mBJ run on Mg3ZnO4 in Imm2, no. 44, P = 4 GPa finished: calculated band-gap energy = 4.64 eV
MACE-MPA-0 (machine-learned potential) run on SrCuAgPbSSe3 in P1, no. 1 finished: bulk modulus B_0 = 32 GPa
SCAN+rVV10 run on SrY3Zn2 in P4/mmm (remark: doubtful: it includes the strain energy of another functional's geometry) finished: E_f = -0.21 eV atom⁻¹
r2SCAN run on CsNO2 in Cm, no. 8 finished: ρ = 3.100 g/cm^3, average nearest-neighbor distance = 1.716 Å, unit cell dimension b = 5.847 Å, c = 4.902 Å, conventional-cell β = 117.4 °, average nearest-neighbor distance at the 7-coordinate Cs site = 3.167 Å [measured: CsNO2 (cubic, Pm-3m): density 3.5 g/cm³]
HISS run on InGa2Al3As4Sb2 in Cm, +3% uniaxial strain along [100], other dimensions held finished: calculated band-gap energy = 1.02 eV
PET-OMAD-S+D3(BJ) (machine-learned potential) run on reidite (ZrSiO4) in I4_1/a, no. 88, ε_biax = +2.4% in the (001) plane (remark: without LO-TO splitting) finished: maximum zone-center phonon frequency (no LO-TO splitting) = 837 1/cm [measured: unstrained ZrSiO4 (I41/a): highest zone-centre phonon 887 cm⁻¹ (298 K, Raman)]
PET-OMAD-S+D3(BJ) (machine-learned potential) run on KLiBeTe2 in P3m1 finished: arithmetic mean of the Voigt and Reuss shear moduli = 18.49 GPa, Hill-averaged Young's modulus = 46.80 GPa, C11 = 60.22 GPa, C12 = 25.89 GPa, C13 = 17.15 GPa, C33 = 59.29 GPa
HISS run on LiLa2AuO2Te2 in P-4m2, no. 115, ε_biax = +0.75% in the (001) plane finished: calculated direct band gap = 2.523 eV, strain energy = 0.969 meV/atom, avg. in-plane stress (+ = tension) = 0.945 GPa
SevenNet-0 (machine-learned potential) run on HfTaNbC3 in Imm2, no. 44, uniaxial strain ε = -0.5% along [100] (remark: without LO-TO splitting) finished: maximum zone-center phonon frequency (no LO-TO splitting) = 570 1/cm
PET-MAD-S 1.6 (machine-learned potential) run on NaBeP in P-6m2, no. 187 finished: softest optical mode frequency at q = 0 (negative if unstable) = 160.7 1/cm
HSE06 run on Lu2C3N6 in R32, no. 155, ε_biax = +2.25% in the (10-10) plane finished: calculated band-gap energy = 4.77 eV
r2SCAN run on ZrPd2 in Fddd, no. 70 finished: calculated band-gap energy = 0.00 eV
PBEsol run on In2Ga2AlAs5 in I-4m2, +1.6% biaxial strain in the (001) plane finished: volume = 25.2 Å3/atom
HSE06 run on Zr2AuC in R-3m, no. 166 finished: density of states N(E) averaged over approximately E_F ± 0.2 eV = 0.592 states/eV per atom, ⟨v_F⟩ = 3.805 10⁵ m/s
HLE17 run on GaAl3BAs5 in R3m finished: hole effective mass (harmonic mean over directions) = 0.149 mₑ
HISS+SOC run on AgGaAl5 in P4/mmm, no. 123 finished: volume = 17.6 Å3/atom
PBEsol run on Mg2RuAl in P6_3/mmc, no. 194 (remark: without LO-TO splitting) finished: maximum zone-center phonon frequency (no LO-TO splitting) = 350 1/cm
r2SCAN run on Mn2OsSi in Pmmm, no. 47, +2.4% biaxial strain in (100), no Poisson relaxation (remark: doubtful: the run may have ended in a false, metastable or unconverged electronic or spin state) finished: density of states N(E) averaged over approximately E_F ± 0.2 eV = 0.783 states/eV per atom, ⟨v_F⟩ = 3.225 10⁵ m/s, spin polarization near the Fermi level = -0.44 %, max. atomic spin moment m_s = 3.245 Bohr magnetons, strain energy = 107.9 meV/atom, avg. in-plane stress (+ = tension) = 2.319 GPa
TPSS run on SnHg5Se5Te in P3m1 finished: density of states N(E) averaged over approximately E_F ± 0.4 eV = 0.334 states/eV per atom
DD-r2SCANH run on B1 MgSe, under uniaxial strain of -4.5% in the [111] direction, other dimensions fixed finished: calculated direct band gap = 4.349 eV [measured: unstrained MgSe (zinc blende, F-43m): band gap 4.05 eV (300 K)]
r2SCANh run on BeHg3S2Se2 in Fmm2, +1% biaxial strain in the (001) plane finished: volume = 24.0 Å3/atom
r2SCAN run on LaMgNi2Ga2 in P-3m1, at 3 GPa finished: change in cell volume = -3.124 %
r2SCAN run on Hf2ZrTi3N6 in C2/m finished: volume = 10.7 Å3/atom
PBEsol+D3(BJ) run on Cs2SiAs2 in Ibam, no. 72 finished: calculated band-gap energy = 1.04 eV